Simulation summary

formula & space group & functional & result & expt. \\
\hline
NaBa$_2$Ni$_3$O$_6$ & C2/m & r²SCAN+U & net spin moment 0.1 Bohr magnetons per atom & - \\
MnPd$_2$Au$_3$ & Fddd & DFT (r2SCAN) & average Mn Bader charge 1.04 e; average Pd Bader charge -0.17 e; average Au Bader charge -0.23 e & - \\
Cs2Pt3Po4 & Fmmm & r²SCAN+rVV10 & cesium electric field gradient (V$_{zz}$) 6.70 ×10²¹ V/m²; EFG asymmetry (Cs) 0.36; abs(C$_Q$) for Cs 0.556 MHz; highest pure quadrupole resonance frequency of cesium 0.117 MHz; polonium electric field gradient (V$_{zz}$) -4.44 ×10²¹ V/m²; EFG asymmetry (Po) 0.66 & - \\
GaNbO$_4$ & I$\bar{4}$ & r²SCAN+rVV10 shifted to the HSE06 gap & refractive index extrapolated to infinite wavelength 1.58; electronic contribution to the dielectric constant 2.49; optical constant n at 589 nm 1.60; long-wavelength birefringence 0.001; birefringence at 589 nm 0.001; Abbe's number 38 & - \\
B4 Cu1 O10 Y2 & P2$_{1}$/c & r²SCAN+U & net spin moment 0.1 Bohr magnetons per atom & - \\
BaAg$_4$Se$_3$ & Cmcm & DFT (r2SCAN) & calculated E$_{gap}$ 0.4 eV & - \\
FeBO3 & Pnma & r²SCAN+U & K$_0$ 185 GPa & FeBO3 (rhombohedral calcite-type, low-pressure high-spin, R-3c): bulk modulus = 200.1 GPa (single crystal, 298 K, single-crystal XRD) \\
CoGa$_2$Se$_4$ & P$\bar{3}$m1 & r²SCAN+rVV10 & occupation n_3d per Co atom 7.8; mean energy of the filled cobalt 3d states measured from the Fermi level -1.45 eV; occupation n_4s per Ga atom 1.1; mean energy of the filled gallium 4s states measured from the Fermi level -8.24 eV; occupation n_4p per Ga atom 1.7; occupation n_4p per Se atom 4.4 & - \\
Cs$_4$AuH$_2$Cl & P2/m & r²SCAN+rVV10 & formation energy -0.8 eV per atom & - \\
Sr$_2$SmPaO$_6$ & P2$_1$/c & DFT (r2SCAN) & splitting of the top two valence bands 0.00 eV & - \\
CuMg6ZnO8 & P4/mmm & DFT (r2SCAN) & calculated E$_{gap}$ 0.0 eV & - \\
La$_2$Fe$_2$O$_5$S$_2$ & C2/m & hybrid DFT (HSE06) & calculated E$_{gap}$ 2.9 eV & - \\
Ba$_2$Sr$_3$Ge$_3$Si$_4$ & P$\bar{6}$2m & DFT (r2SCAN) & occupation n_3p per Si atom 3.3; mean energy of the filled silicon 3p states measured from the Fermi level -3.10 eV & - \\
C$_{20}$H$_{18}$CoN$_6$O$_{10}$ & P$\bar{1}$ & r²SCAN+rVV10 & occupation n_2p per N atom 3.5; normalized first moment of the occupied N 2p projected density of states about the VBM -5.64 eV; occupation n_1s per H atom 0.6; normalized first moment of the occupied H 1s projected density of states about the VBM -7.68 eV & - \\
NaNpO$_4$ & Cmmm & r²SCAN + spin-orbit coupling & valence-band spin splitting 0.00 meV; spin-splitting coefficient α$_{VB}$ 0.00 eV Å; SOC-induced conduction-band spin splitting 0.00 meV; linear spin-splitting coefficient of the conduction band 0.00 eV Å & - \\
Sr$_4$Mg$_3$ & I4/mmm & DFT (r2SCAN) & mean interband ε″ (800–2500 nm) 30 & - \\
Sr$_2$Zn$_2$Ge & C2/m & DFT (r2SCAN) & germanium electric field gradient (V$_{zz}$) 3.16 ×10²¹ V/m²; EFG asymmetry (Ge) 0.29; abs(C$_Q$) for Ge 15.0 MHz; highest pure quadrupole resonance frequency of germanium 2.48 MHz & - \\
CaIn$_2$S$_4$ & Cmcm & DFT (r2SCAN) & effective mass of electrons 0.34 m_0 & - \\
Sc3Ag4Ge2Si2 & Immm & DFT (r2SCAN) & occupation n_4p per Ge atom 3.3; mean energy of the filled germanium 4p states measured from the Fermi level -3.10 eV; occupation n_3p per Si atom 3.5; mean energy of the filled silicon 3p states measured from the Fermi level -3.38 eV & - \\
La(IO3)3 & Cc & DFT (r2SCAN) & occupation n_5d per La atom 1.1; normalized first moment of the occupied La 5d projected density of states about the VBM -3.26 eV; occupation n_4f per La atom 0.2; normalized first moment of the occupied La 4f projected density of states about the VBM -2.14 eV; occupation n_5p per I atom 2.2; normalized first moment of the occupied I 5p projected density of states about the VBM -5.03 eV & - \\
ReP2O7 & P21 & DFT (r2SCAN) & formation energy -2.1 eV per atom & - \\
MgRh4Zn2Al & P4/mmm & DFT (r2SCAN) & atomic volume 14 Å³ per atom & - \\
ferruccite (NaBF$_4$) & - & DFT (r2SCAN) & rate of change of the band gap with pressure 157 meV/GPa; calculated derivative of the band gap with respect to ln V -4.57 eV; calculated dE_g^dir/d ln V -5.10 eV; K 29.1 GPa & - \\
EuSe & Pm-3m & r²SCAN+rVV10 & total solar absorptance of an opaque surface 76 %; T$_{lum}$ (film thickness 10 nm) 72 %; mean interband ε″ (800–2500 nm) 6.3 & - \\